Computed values

[SevenNet-l3i5 (machine-learned potential)] ordered In0.5Ga0.5As0.75Sb0.25 in R3m, -1.5% [0001] uniaxial strain: cell volume per atom = 28 A^3/atom
[GGA-PBEsol] ordered InP0.6As0.4 in R3m: a-axis length = 4.213 Å, unit-cell edge length c = 51.61 Å, density ρ = 5.129 g/cc, mean NN distance = 2.562 Å, shortest As–neighbor distance in the first coordination shell = 2.605 Å, maximum first-shell bond length around arsenic = 2.631 Å
[vdW-DF-C09] WMoS2Se2 in P3m1, +1.5% biaxial strain in the (0001) plane: computed lowest direct bandgap = 1.335 eV [experimental value: WMoS2Se2 (alloy, P63/mmc): optical gap 1.74 eV (nanostructure, UV-Vis absorbance)]
[LDA] indium gallium aluminum antimonide InGaAlSb3 in P3m1 (remark: doubtful): elastic stiffness c44 = 25.17 GPa, ν (Hill average) = 0.289, hardness (Vickers, empirical estimate) = 3.853 GPa, aggregate compressional wave velocity VP = 4.017 km s⁻¹, S-wave velocity of the polycrystalline material = 2.188 km s⁻¹, Debye temperature from elastic constants = 234.0 K
[PET-OMAD-S (machine-learned potential)] RhPt intermetallic in R-3m: cell volume per atom = 14 A^3/atom
[PET-OMat-S (machine-learned potential)] VNbS4 in P2/m: bulk modulus = 55 GPa
[MS2] Ag3Br2I in P-6m2 (remark: doubtful: it includes the strain energy of another functional's geometry): formation enthalpy = -0.2 eV/atom
[GGA-PBE] calcium tin selenide CaSnSe2 in R-3m, under biaxial strain of +0.75% in the (11-20) plane: cell volume per atom = 28 A^3/atom
[AM05] dimagnesium titanate (Mg2TiO4) in Fd-3m, at the lattice parameters of Mg2SiO4: direction-averaged hole mass mh (harmonic mean) = 1.843 m_0
[GGA-PBE] lead tin telluride PbSn4Te5 in I4/mmm, +3% [100] uniaxial strain: computed VBM–CBM gap = 0.0 eV
[PET-OMat-S (machine-learned potential)] ordered Zr0.5Ti0.5O2 in P2_1, +1.5% [010] uniaxial strain: strain energy = 1.629 meV atom⁻¹, axial stress under uniaxial loading (tensile positive) = 3.308 GPa
[PBE+D3(BJ)] AuHO in Aem2, under biaxial strain of -1.6% in the (100) plane: cell volume per atom = 12 A^3/atom
[GGA-PBEsol] Cs3InI3Br3 in R3m, at 1 GPa: computed lowest direct bandgap = 2.193 eV
[r²SCAN] potassium cadmium iodide KCdI3 in Pm-3m, pressurized to 8 GPa: a-axis length = 5.532 Å, density ρ = 5.221 g/cc, mean NN distance = 2.995 Å, shortest Cd–neighbor distance in the first coordination shell = 2.766 Å, maximum first-shell bond length around cadmium = 2.766 Å, relative volume change = -19.29 %
[SevenNet-l3i5 (machine-learned potential)] yttrium scandium aluminum oxide Y2ScAlO6 in P-6m2: G_Hill = 69.90 GPa, VRH Young's modulus = 183.2 GPa, elastic stiffness c11 = 237.0 GPa, elastic stiffness c12 = 121.7 GPa, elastic stiffness c13 = 124.3 GPa, elastic stiffness c33 = 236.8 GPa
[GGA-PBEsol] AlCu in P4/mmm, -2.25% uniaxial strain along [110] (remark: doubtful): strain energy = 2.639 meV atom⁻¹
[LDA] Pt6Ge2Si in P-62m: a-axis length = 6.587 Å, unit-cell edge length c = 3.523 Å, density ρ = 16.86 g/cc, mean NN distance = 2.464 Å, shortest Ge–neighbor distance in the first coordination shell = 2.437 Å, maximum first-shell bond length around germanium = 2.711 Å
[revPBE] ordered ZnSn0.5Ge0.5O3 in R3 (remark: doubtful: it includes the strain energy of another functional's geometry): formation enthalpy = -1.3 eV/atom
[GGA-PBEsol] In3GaO6 in R3: a-axis length = 5.379 Å, unit-cell edge length c = 14.19 Å, density ρ = 7.147 g/cc, mean NN distance = 2.047 Å
[SevenNet-0 (machine-learned potential)] ordered Pb2SnS2Te0.5Se0.5 in Amm2, under biaxial strain of -0.5% in the (001) plane: cell volume per atom = 29 A^3/atom
[RPBE] TaRuIrCo intermetallic in Pmmm: cell volume per atom = 14 A^3/atom
[vdW-DF-cx] manganese zinc oxide MnZnO2 in P-6m2 (remark: not the ground state): D(E) averaged from about 0.2 eV below to about 0.2 eV above EF = 0.149 states/eV per atom, spin polarization near EF = 80.49 %, maximum atom-resolved spin moment = 4.503 μB
[GGA-PBE] ordered PbZr0.5Ti0.5O3 in P4mm: cell volume per atom = 14 A^3/atom
[GGA-PBEsol] ordered Hf0.25Ti0.75N in Pm-3m: D(E) averaged from about 0.2 eV below to about 0.2 eV above EF = 0.420 states/eV per atom, G_Hill = 190.2 GPa, VRH Young's modulus = 468.4 GPa, elastic stiffness c11 = 645.9 GPa, elastic stiffness c12 = 113.3 GPa, elastic stiffness c44 = 151.4 GPa